Simulation summary

Within PW91, WZrC2 (P-6m2) is found to have a density of states within about 0.2 eV of the Fermi level of 0.171 states/eV per atom and a mean Fermi velocity of 4.864 10⁵ m/s.
Within PBE, BaS3 (P-421m) is found to have a theoretical band gap of 1.40 eV. In the lab, BaS3 (P-421m) shows a band gap of 2.51 eV (nanostructure, diffuse reflectance).
Within PET-OMAD-S (machine-learned potential), phi-AgIn2 (I4/mcm) (at 4 GPa) is found to have a volume of 20.6 Å³/atom. Experimentally, AgIn2 (I4/mcm) at ambient pressure has a volume of 22.17 Å³/atom (diffraction).
Within PBEsol, rock-salt SrO (Fm-3m) (-2% biaxial strain in the (001) plane) is found to have a volume of 16.3 Å³/atom. Measurements on unstrained SrO (Fm-3m) find a volume of 17.19 Å³/atom (298 K, diffraction).
rock-salt TiC (Fm-3m) was studied in PBEsol, where its bulk modulus equals 268 GPa. In experiments on it, the bulk modulus is 242 GPa (cubic, polycrystal, 293 K).
hexagonal NbSi2 was studied in PBEsol, where its formation energy equals -0.67 eV/atom. Measurements on it find a formation enthalpy of -32.1 kcal/mol (298 K).
beta-cristobalite SiO2 (I-42d) (-1.5% biaxial strain in the (110) plane) was studied in PBEsol, where its bulk modulus equals 25 GPa. Experimentally, unstrained SiO2 (amorphous) has a bulk modulus of 36 GPa (293 K, vitreous silica aged at 1000 C).
B1 BeO was studied in LDA, where its energy relative to the wurtzite structure equals 426.8 meV/atom.
ilmenite-type LiNbO3 (R-3) was studied in PBE, where its theoretical band gap equals 3.95 eV. As measured, LiNbO3 (R3c) has an optical gap of 3.8 eV (optical absorption).
delta-TiH2 was studied in r2SCAN, where its density of states within about 0.2 eV of the Fermi level equals 0.553 states/eV per atom, its mean Fermi velocity equals 1.975 10⁵ m/s, its Drude plasma energy (mean over directions) equals 2.954 eV and its resistivity times mean free path, ρλ (mean over directions) equals 10.86 10⁻¹⁶ Ω m².
fluorite-type NbH2 (Fm-3m) (-2.4% uniaxial strain along [001]) was studied in PBEsol, where its density of states within about 0.2 eV of the Fermi level equals 0.323 states/eV per atom, its mean Fermi velocity equals 5.518 10⁵ m/s, its Drude plasma energy (mean over directions) equals 6.038 eV, its Drude plasma energy (in the basal plane) equals 6.187 eV, its Drude plasma energy (along c) equals 5.730 eV and its resistivity times mean free path, ρλ (mean over directions) equals 8.057 10⁻¹⁶ Ω m².
Within PBE, MoZrN (P3m1) is found to have a theoretical band gap of 0.00 eV.
zinc-blende CdSe (F-43m) was studied in LDA, where its hole mass (harmonic mean over directions) equals 0.133 m_e. In the lab, CdSe (P63mc) shows a hole mass of 0.6 m_e.
wurtzite ZnO (P63mc) (at 8 GPa) was studied in PBEsol, where its theoretical band gap equals 0.79 eV. In the lab, ZnO (P63mc) at ambient pressure shows a band gap of 3.2 eV (bulk).
Within PET-MAD-S 1.6 (machine-learned potential), villiaumite (NaF) is found to have a volume of 12.1 Å³/atom. Experimentally, it has a volume of 12.44 Å³/atom (303 K, diffraction).
Within PBE, Ag3Ni (P-6m2) is found to have a density of states within about 0.2 eV of the Fermi level of 0.568 states/eV per atom and a mean Fermi velocity of 5.399 10⁵ m/s.
Ga3BP4 (P-43m) was studied in GLLB-SC, where its mean electron effective mass equals 0.27 m_e.
Within LDA, GaBAs2 (P-4m2) (-2.4% biaxial strain in the (001) plane) is found to have a volume of 17.0 Å³/atom.
Within PBEsol, ordered Hg0.5Zn0.5S (P3m1) is found to have an elastic constant C13 of 47.85 GPa, an elastic constant C33 of 127.9 GPa, an elastic constant C44 of 19.84 GPa, a Poisson's ratio (Hill average) of 0.349, a longitudinal speed of sound in a polycrystal of 3.947 km/s and a transverse speed of sound in a polycrystal of 1.902 km/s.
Within LDA, BeLiP (P4/nmm) is found to have a volume of 12.3 Å³/atom. Experimentally, BeLiP (P4/nmm) has a volume of 13.15 Å³/atom (diffraction).
B32 AlLi was studied in AM05, where its density of states within about 0.4 eV of the Fermi level equals 0.185 states/eV per atom, its Drude plasma energy (mean over directions) equals 3.077 eV and its resistivity times mean free path, ρλ (mean over directions) equals 30.15 10⁻¹⁶ Ω m².
Within PET-OMat-S (machine-learned potential), zinc-blende ZnSe is found to have a mean lattice thermal conductivity at 300 K of 15.88 W/(m K) and a mean lattice thermal conductivity at 300 K with a single isotope of each element of 16.73 W/(m K). Measurements on ZnSe (F-43m) find a thermal conductivity of 18 W/(m K) (300 K, CVD material).
rock-salt KBr (Fm-3m) was studied in PBE, where its hole mass (harmonic mean over directions) equals 1.444 m_e.
otavite (CdCO3) (R-3c) (+1.5% uniaxial strain along [0001], other dimensions held) was studied in HSE06, where its theoretical band gap equals 4.70 eV.